Computed values

crystal; symmetry; case; functional; remark; result; measured
TiAl₅; C2/m, monoclinic; -; HSE06; -; volume per atom 16.2 A^3/atom; -
tetragonal CaWO₄; -; -1.5% uniaxial strain along [001]; r2SCAN; -; volume per atom 12.9 A^3/atom; unstrained CaWO4 (I41/a): volume 13.04 Å³/atom (298 K, diffraction)
YScIn2N4; P2/m; +2.4% biaxial strain in the (001) plane, other dimensions held; r2SCAN0; -; calculated minimum direct band gap 3.704 eV; -
Sr₃Ca₃SiS₈; R3̄m, rhombohedral; -; PBEsol; doubtful; static dielectric constant κ 11.0; -
Hf₂PdSi₂; Immm, orthorhombic; at 3 GPa; HSEsol; -; volume per atom 15.9 A^3/atom; -
BaInGaTe₄; P4̄2m, tetragonal; -; PBEsol; -; B0 23 GPa; -
Ni4InGe3; Im-3m; -; r2SCAN; -; formation energy per atom 0.04 eV/atom; -
montroydite (HgO); -; -; r2SCAN+D3(BJ); without LO-TO splitting; top zone-centre optical mode 580 cm⁻¹; -
FeIrRhGe; F4̄3m, cubic; -; HSE06; "doubtful: the cells may be in different spin or electronic states, so their differences needn't come from the stated change; without LO-TO splitting"; top zone-centre optical mode 242 cm⁻¹; -
Rb2InBiBr4Cl2; P1; -; PBEsol; -; conduction-band effective mass 0.28 m₀; -
LaCaNiCu; Amm2, orthorhombic; -; HSE06; doubtful; average electron speed at the Fermi level 4.401 10⁵ m/s; -
LaGd2Al3Te6; P1; -; MACE-MPA-0 (machine-learned potential); -; B0 46 GPa; -